First-principles data

We ran rVV10 on Pu2Ir (P-62m) (remark: doubtful: it includes the strain energy of another functional's geometry) and found that its formation energy is -0.50 eV per atom.
When rhombohedral Zn₃HgS₂Se₂ (R3m) ((0001) in-plane biaxial strain of +2%) is calculated with MACE-MPA-0 (machine-learned potential), the energy relative to the unstrained cell is 5.558 meV/atom and the mean in-plane stress, positive in tension is 1.847 GPa.
When hexagonal TiHfP (P6̄2m) is calculated with TPSS, the density of states within about 0.2 eV of the Fermi level is 0.885 states/eV per atom.
We ran HSE06+D3(BJ) on trigonal MoWNbS₆ (P3m1) and found that its lowest optical phonon at the zone centre (negative if imaginary) is 33.27 cm⁻¹.
When trigonal NiKO₆I (P312) is calculated with HSE06, the onset of strong absorption (10 per μm) is 3.295 eV, the refractive index at 589 nm is 2.134 and the extinction coefficient at 193 nm is 1.113.
We ran HSE06 on CaNi2Sb2O4Se2 (I4/mmm) (+2.4% uniaxial strain along [110]) and found that its computed band gap is 0.00 eV.
We ran HSE06 on trigonal TaZrScO₆ (P3̄1c) (at the lattice parameters of ScTiTaO₆) and found that its computed smallest direct gap is 5.398 eV and its hole mass (harmonic mean over directions) is 1.089 m_e.
When trigonal TeAsI (P3m1) is calculated with PBEsol+D3(BJ) (remark: doubtful), the mean electron effective mass is 0.24 electron masses.
When tetragonal GaCo₂Fe (P4/mmm) is calculated with HSE06 (remark: doubtful: it includes the strain energy of another functional's geometry), the formation energy is -0.28 eV per atom. When GaCo2Fe (Fm-3m) is measured, the formation enthalpy is -103 kJ/mol (give or take 0.027, at 298 K, by direct synthesis calorimetry).
When HfVSn2S8 (P3m1) (spins ferromagnetic) is calculated with rVV10, the lattice constant a is 3.636 Å, the lattice constant c is 23.14 Å, the density is 4.533 g/cm³ and the mean distance to the nearest neighbour is 2.553 Å.
We ran r2SCAN-L on sulvanite-type copper vanadium selenide (input structure: Cmm2, No. 35) and found that its computed smallest direct gap is 1.256 eV.
When tetragonal Rh₂NpGe₂ (I4/mmm) (uniaxial strain ∥ [001]: +1.5%) is calculated with r2SCAN, the volume is 18.0 Å³ per atom.
We ran PET-OMat-S (machine-learned potential) on alpha-magnesium sesquicarbide (at a pressure of 6 GPa) and found that its volume is 12.1 Å³ per atom.
When Co4Ni5Pt (Amm2) (+5.4% shear strain between [100] and [001]) is calculated with HSE06, the computed band gap is 0.00 eV.
We ran MACE-MPA-0 (machine-learned potential) on CoIr2Ni3GeSi5 (Pmm2) and found that its volume is 12.5 Å³ per atom.
We ran SCAN+rVV10 on SiO2 (I41/amd) (+0.5% uniaxial strain along [100]) and found that its computed smallest direct gap is 6.381 eV. Experimentally, unstrained SiO2 (P42/mnm) has an optical gap of 8.75 eV (single crystal, 290 K, optical absorption threshold).